Crystal; Space group; System; Functional; Remark; net spin moment [μ_B/atom]; lab value
monoclinic CoNiO₄Pd₂; P2/m, No. 10; -4.5% uniaxial deformation along [001]; LDA; -; 0.1; -
T′-La₄Ni₃O₈; -; (001)-plane biaxial strain: +1%; PBE; -; 0.1; -
VNb3S4Se4; P-3m1; +1% biaxial strain in the (0001) plane; PBE+D3(BJ); -; 0.1; -
orthorhombic CrCsO₈W₂; Pccm, No. 49; -; PBE+U; -; 0.2; -
trigonal Cr₂O₁₅Sr₅V₃; P3̄m1, No. 164; -; r2SCAN; -; 0.0; -
orthorhombic Ni₂Si₃Zr₃; Cmcm, No. 63; -; PBE; -; 0.0; -
orthorhombic AsFe₂Sb; Amm2, No. 38; (001)-plane biaxial strain: +3%; PBE; -; 0.6; -
olivine FeLiO₄P; -; -; rSCAN; -; 0.6; saturation moment per atom 0.6286 μB (orthorhombic olivine, single crystal, in a saturating field, 5 K, pulsed-field magnetization)
tetragonal Br₂Co₂O₅Sr₃; I4/mmm, No. 139; -; PBEsol; doubtful; 0.3; -
rhombohedral Br₂Ni; R3̄m, No. 166; (0001)-plane biaxial strain: +0.8%; LDA; -; 0.7; -
Ru2Co3Ni3; P-4m2; on the lattice of Fe2Co3Ni3; r2SCAN; -; 1.3; -
cubic BFe₄Mg₈; Fd3̄m, No. 227; -; PBE; -; 0.6; -
rhombohedral BiLaO₆Ru₂; R32, No. 155; 7.5 GPa; PBE; -; 0.2; -
ScZrCoGe4; Cmcm; -; PBE; -; 0.0; -
trigonal Co₂Ir; P3̄m1, No. 164; (0001)-plane biaxial strain: +1.6%; PBEsol; -; 1.1; -
tetragonal AlCuFeZn; P4mm, No. 99; 8 GPa; PW91; -; 0.5; -
rhombohedral CoS₃Sn; R3c, No. 161; spin-polarized, FM; HSE06; -; 0.2; -
cubic BiNiRe; F4̄3m, No. 216; -; PBE; -; 0.9; -
orthorhombic CoNiPdPt; Pmmm, No. 47; -; r2SCAN; -; 1.0; -
rhombohedral FeO₃Y; R3̄c, No. 167; at the lattice parameters of YAlO₃; PBEsol; -; 0.5; -
tetragonal Fe₃MnNi₄; I4/mmm, No. 139; -; WC; -; 1.7; -
orthorhombic BaCoNiO₅Sr; Pmmm, No. 47; 2 GPa; LDA; -; 0.4; -
Ba2H6CoO6; P21/c; +3.6% biaxial strain in the (010) plane; r2SCAN; -; 0.2; -
orthorhombic CoScSi; Pnma, No. 62; -; PBE; -; 0.0; -
rhombohedral BiFeLaO₆Sc; R3, No. 146; (0001)-plane biaxial strain: +2.4%; mBJ; -; 0.5; -
tetragonal MnO₆Sr₂Zr; P4/mmm, No. 123; -; PBEsol; -; 0.3; -
MnPtNi2; Pmm2; -2.4% biaxial strain in the (010) plane, other dimensions held; PBE; -; 1.2; -
Heusler Ni2MnGe; Fm-3m; -; PW91; -; 1.0; -
rhombohedral CoMnNi₆; R3̄m, No. 166; -; PBEsol; -; 1.0; -
hexagonal Ca₃CrN₃; P6₃/m, No. 176; 5 GPa; r2SCAN; -; 0.1; -
trigonal Ni₂Pd; P3̄m1, No. 164; -; TPSS; -; 0.6; -
B2 CoTi; Pm3̄m, No. 221; -; PBEsol; -; 0.4; -